NaMoIn2F6 in P4/mmm, P4/mmm ordered phase, 33% dissimilar pairs | TPSSh (remark: doubtful: it includes the strain energy of another functional's geometry) | energy relative to the Fm-3m order 68.03 meV/atom
ZrMn2Pd9 in P4/mmm | WC (remark: doubtful: it includes the strain energy of another functional's geometry) | formation energy -0.4 eV per atom
ZrCr6Ge6 in P6/mmm, -2.25% uniaxial strain along [0001] | PET-OMat-S (machine-learned potential) | energy relative to the unstrained cell 7.378 meV/atom | uniaxial stress, positive in tension -7.763 GPa
Pd4Ag5 in Immm | rVV10 | density of states within about 0.2 eV of the Fermi level 0.442 states/eV per atom
Ti2ZrMoS8 in P2/m | HSEsol | largest spin moment on one atom 1.208 μB
NbW2Al in P4/mmm, P4/mmm ordered phase, 33% dissimilar pairs | RPA@r2SCAN | energy relative to the I4/mmm order -66.20 meV/atom
Ta3NbO10 in Cm, at 8 GPa | optB88-vdW (remark: doubtful: the cell's symmetry or starting geometry may have kept it from a lower structure) | hole mass (harmonic mean over directions) 2.621 m_e
AuPd2CuSn2 in P3m1, uniaxial strain ε = -0.5% along [1-100] | HSE12 | volume 17 Å³ per atom
MnIr2Al3 in P4/mmm, -2.4% biaxial strain in the (110) plane | DFT-r2SCAN (remark: doubtful) | energy relative to the unstrained cell 17.29 meV/atom | mean in-plane stress, positive in tension -8.692 GPa
VRe in P21/m, +3% shear strain between [010] and [100] | DFT-r2SCAN | density of states within about 0.2 eV of the Fermi level 0.536 states/eV per atom | mean Fermi velocity 5.508 10⁵ m/s | energy relative to the unstrained cell 5.929 meV/atom | shear stress 4.521 GPa
NdSCl in P4/nmm | DFT-PBEsol | largest spin moment on one atom 2.901 μB
Pd2Ni3In2 in C2/m | DFT-HSE06 | density of states within about 0.2 eV of the Fermi level 0.389 states/eV per atom
Cs2GeClBr3 in Immm | DFT (LDA) | median energy of the optical transitions 5.160 eV
Pb4H6Cl10Si4 in P-1, at 4.5 GPa | r2SCAN+D3(BJ) (remark: without LO-TO splitting) | highest zone-center phonon 1894 cm⁻¹
PbHg3STe3 in Pmm2 | PET-OMAD-S (machine-learned potential) | formation energy -0.2 eV per atom
Pb3Sn3Se2Te4 in C2/m | PET-MAD-S 1.6 (machine-learned potential) | bulk modulus 33 GPa
MnPtNi2 in P4/mmm, with the lattice vectors of MnPtPd2 | DFT-HSE06 | magnetic moment 1.6 μB per atom
UHg2 in P6/mmm, biaxially strained by +3.6% in the (0001) plane | DFT-HSE06 | lowest optical phonon at the zone centre (negative if imaginary) 48.41 cm⁻¹
La3FeInS7 in P6_3 | DFT-PBEsol (remark: not the ground state) | formation energy -1.6 eV per atom
Pb2CdBr6 in P-31m | MACE-MPA-0 (machine-learned potential) (remark: doubtful: it includes the strain energy of another functional's geometry) | formation energy -1.1 eV per atom
C20H10N2 in P-1, at 6 GPa | SCC-DFTB+LJ (tight binding) (remark: doubtful) | electron effective mass 7.07 electron masses
KMn2H7 in Cmmm | DFT-r2SCAN | volume 9 Å³ per atom
PbSnZnSe3 in P21/m | optB86b-vdW | calculated smallest direct gap 0.902 eV
UIr2Ge2 in I4/mmm, biaxially strained by +2% in the (001) plane | CHGNet 0.3.0 (machine-learned potential) (remark: not the ground state) | energy relative to the unstrained cell 3.090 meV/atom | mean in-plane stress, positive in tension 1.004 GPa
dinickel orthosilicate in Fd-3m, at 5 GPa | DFT-PBEsol | hole mass (harmonic mean over directions) 1.451 m_e | largest spin moment on one atom 1.549 μB; vs observed: Ni2SiO4 (Pnma) at ambient pressure: ordered moment = 2.03 μB (for Ni, 2 K, neutron powder diffraction)
Cd6LaSc in P4/mmm | DFT-PBEsol | volume 22 Å³ per atom
ZnNi5 in P6/mmm | DFT-r2SCAN | magnetic moment 0.5 μB per atom
Sc2S2Se in R-3m | HSE06+D3(BJ) | calculated band gap 2.7 eV
SnGe3Se3Te in Pm, +2.25% shear strain between [010] and [100] | GLLB-SC | electron effective mass 0.25 electron masses
Ba2TlPCl2 in P-6m2, uniaxial strain ε = -2.25% along [1-100] | rev-vdW-DF2 | volume 35 Å³ per atom
Cs2Na2HfS4 in C222 | DFT-HSE06 | electron effective mass 0.48 electron masses
Pb2CdSnSe4 in Cmmm | PET-MAD-S 1.6 (machine-learned potential) | volume 27 Å³ per atom